First-principles data

Formula, Symmetry, Functional, Longitudinal speed of sound in a polycrystal [km/s], Transverse speed of sound in a polycrystal [km/s], Elastic Debye temperature [K], experiment
double perovskite cesium sodium scandium chloride, -, PET-OMat-S (machine-learned potential), 3.305, 1.891, 200.5, -
ZnPo, F-43m, GAM, 2.718, 1.519, 152.6, -
Pt4AuNi5, P4/mmm, PBEsol, 4.742, 2.423, 343.6, -
Au3AsSe4, P-43m, MACE-MPA-0 (machine-learned potential), 2.716, 0.574, 65.31, -
copper, -, GFN1-xTB (tight binding), 3.576, 1.552, 216.8, "longitudinal speed of sound 4.76 km/s (polycrystal, 295 K), transverse speed of sound 2325 m/s (fcc), Debye temperature 330 K (single crystal, from elastic constants, from literature single-crystal elastic constants)"
TiOsFeAl, F-43m, PET-OMat-S (machine-learned potential), 5.758, 3.102, 433.0, -
Mo4CoGaS8, F-43m, MACE-MPA-0 (machine-learned potential), 6.211, 2.983, 387.5, -
Zn5NiSe8, F-43m, MACE-MPA-0 (machine-learned potential), 3.802, 1.608, 194.1, -